{"formula": "Pt7Ni", "sg": "Fm-3m", "case": "spins alternating (111) planes", "xc": "GGA-PBEsol", "net magnetization [μB/atom]": 0.0}
{"formula": "NaHSe", "sg": "P4/nmm", "case": "same cell size and shape as NaHS", "xc": "r²SCAN+D3(BJ)", "onset of the high-absorption region (α ≥ 10/μm) [eV]": 4.893, "R(589 nm) [%]": 11.51, "n at 589 nm": 2.027, "k (589 nm)": 0.000, "n at 193 nm": 2.303, "k (193 nm)": 1.801}
{"formula": "AlB2-type VB2", "xc": "HSE06", "Debye characteristic temperature from elastic data [K]": 1198, "lab value": "Debye temperature = 850 K (calorimetric, low-temperature specific heat)"}
{"formula": "Fe6C3N2", "sg": "R-3m", "xc": "HSE06", "remark": "doubtful: a missing or small moment may come from starting with too little spin, or none", "formation enthalpy [eV per atom]": 1.1}
{"formula": "Y2O2Te", "sg": "I4/mmm", "xc": "EV93", "calculated E_g^dir [eV]": 2.473}
{"formula": "scheelite-type PbWO4", "sg": "I41/a", "case": "+1% uniaxial strain along [001], other dimensions held", "xc": "HSEsol", "calculated E_g^dir [eV]": 4.595, "lab value": "unstrained PbWO4 (I41/a): optical gap = 4.3 eV (exciton peak from polarized reflectivity)"}
{"formula": "ilmenite-type ZnGeO3", "sg": "R-3", "case": "(11-20) biaxial strain, ε = -1.5%", "xc": "GGA-PBEsol", "calculated energy band gap [eV]": 2.4}
{"formula": "Ag2In2Te3S", "sg": "C2", "xc": "GGA-PBEsol", "average distance from the Ag site to its first coordination shell [Å]": 2.491}
{"formula": "Zr4FeGa", "sg": "P4/mcc", "xc": "GGA-PBEsol", "mean atomic volume [Å^3/atom]": 19}
{"formula": "Ca3YPt4", "sg": "I4/mmm", "case": "under uniaxial strain of -0.75% in the [001] direction", "xc": "GGA-PBEsol", "mean atomic volume [Å^3/atom]": 20}
{"formula": "SmNiRuGe2", "sg": "I-4m2", "case": "at 4.5 GPa", "xc": "MVS", "DOS within ~0.2 eV of E_F [states/eV per atom]": 1.161, "electron spin polarization in an energy window around E_F [%]": 63.66, "maximum local spin moment [μ_B]": 5.334}
{"formula": "ReB3", "sg": "R-3m", "xc": "SCAN+rVV10", "DOS within ~0.2 eV of E_F [states/eV per atom]": 0.297}
{"formula": "LuZrN2", "sg": "P4/mmm", "xc": "GGA-PBEsol", "calculated energy band gap [eV]": 0.0}
{"formula": "Pd5Ag2Sb", "sg": "I4/mmm", "xc": "LDA", "remark": "doubtful: it includes the strain energy of another functional's geometry", "formation enthalpy [eV per atom]": -0.2}
{"formula": "Nb2Ru3IrCo2", "sg": "Pmm2", "case": "at a pressure of 10 GPa", "xc": "LDA", "DOS within ~0.2 eV of E_F [states/eV per atom]": 0.960}
{"formula": "Cs3Rb2AuSbAs", "sg": "R3m", "xc": "r²SCAN", "calculated energy band gap [eV]": 1.3}
{"formula": "LuPt7", "sg": "Fm-3m", "xc": "PET-OMAD-S (machine-learned potential)", "remark": "without LO-TO splitting", "highest phonon wavenumber at q = 0 (without LO–TO splitting) [cm^-1]": 176}
{"formula": "Ti4NbCo5", "sg": "P4/mmm", "case": "at a pressure of 8 GPa", "xc": "rMS-RPBEl", "electron spin polarization in an energy window around E_F [%]": 29.56}
{"formula": "Mn4FeAl5", "sg": "P4/mmm", "xc": "GGA-PBEsol", "DOS within ~0.2 eV of E_F [states/eV per atom]": 0.728, "electron spin polarization in an energy window around E_F [%]": -22.59, "maximum local spin moment [μ_B]": 2.181}
{"formula": "CeCu2Si2", "sg": "I4/mmm", "case": "at a pressure of 8 GPa", "xc": "MACE-MPA-0 (machine-learned potential)", "mean atomic volume [Å^3/atom]": 15, "lab value": "CeCu2Si2 (I4/mmm) at ambient pressure: volume = 16.59 Å³/atom (198 K, diffraction)"}
{"formula": "Ba2CoPtN", "sg": "P4/mmm", "xc": "r²SCAN", "remark": "not the ground state; doubtful", "DOS within ~0.2 eV of E_F [states/eV per atom]": 0.427, "shear modulus (VRH average) [GPa]": 30.51, "polycrystalline Young's modulus (Hill) [GPa]": 80.39, "stiffness matrix element C11 [GPa]": 118.7, "stiffness matrix element C12 [GPa]": 39.60, "stiffness matrix element C13 [GPa]": 30.59}
{"formula": "Ba3SrNi2As2O12", "sg": "P-4m2", "xc": "HSE06", "calculated energy band gap [eV]": 0.0}
{"formula": "MgZn2Cl6", "sg": "C2/m", "xc": "rVV10", "mean atomic volume [Å^3/atom]": 22}
{"formula": "Ba2NbIrO6", "sg": "Fm-3m", "xc": "LDA", "remark": "without LO-TO splitting", "highest phonon wavenumber at q = 0 (without LO–TO splitting) [cm^-1]": 804}